delta′-NbN (P63/mmc, no. 194); DFT-PBEsol; N(E) within ~0.2 eV of EF 0.292 states/eV per atom; average electron speed at the Fermi level 4.569 10⁵ m/s
fct FePt, pressure: 10 GPa; DFT (LDA); N(E) within ~0.2 eV of EF 0.725 states/eV per atom; average electron speed at the Fermi level 4.604 10⁵ m/s; spin polarization ratio near the Fermi energy -22.08 %; maximum local spin moment 2.764 μB; vs experimental value: FePt (P4/mmm): ordered moment 2.8 μB (for Fe, by neutron diffraction, on a bulk sample)